First-principles data

Crystal, Space group, Case, Theory, Remark, Result, expt.
TaFeAl, Amm2, -, r2SCAN+SOC, -, magnetocrystalline anisotropy K 0.63 MJ/m³; magneto-crystalline anisotropy energy E_MCA 0.17 meV per magnetic atom; anisotropy field 6.0 T; magnetic hardness parameter √(K/(μ₀M_s²)) 3.40; theoretical (BH)_max 14 kJ/m³, -
Cu2ZnMnTe4 (copper zinc manganese telluride), I-42m, -, r2SCAN+SOC, -, magnetocrystalline anisotropy K 1.74 MJ/m³; magneto-crystalline anisotropy energy E_MCA 2.3 meV per magnetic atom, -
AgCuSn2S4 (silver copper tin sulfide), Fmm2, -, DFT-r2SCAN, -, luminous transmittance T_lum for a 10 nm thin film 59 %, -
AgZn2AlSe4 (silver zinc aluminum selenide), I-42m, Zn monovacancy (V_Zn), DFT-HSE06, further charges may be stable, (2+/0) charge transition level above the VBM 0.20 eV; (2+/0) charge transition level below the CBM 2.01 eV, -
K3HgF7 (potassium mercury fluoride), Cm, -, r2SCAN shifted to the HSE06 gap, -, 589 nm refractive index 1.25, -
MnCr2TiO6 (manganese chromium titanium oxide), R3, -, DFT-r2SCAN, -, Curie temperature (Tc) 186 K; mean-field estimate of the ordering temperature 275 K; asymptotic Curie temperature -287 K; total magnon bandwidth W_mag 40 meV; magnon stiffness 647 meV Å²; A_exch 2.5 pJ/m, -
2H-MoS2, -, pair made of an interstitial H atom and a Ti-on-Mo substitution (H_i–Ti_Mo), DFT-r2SCAN, -, "binding energy E_b (Ti_Mo[2−] + H_i[+] → (Ti_Mo–H_i)[−], positive means attraction) 1.18 eV", -
AgSbO3, Fd-3m, on the r2SCAN structure, G₀W₀@r2SCAN, -, calculated direct band gap 2.74 eV, "optical gap = 2.3 eV (at room temperature, by spectroscopic ellipsometry, on a polished pressed pellet)"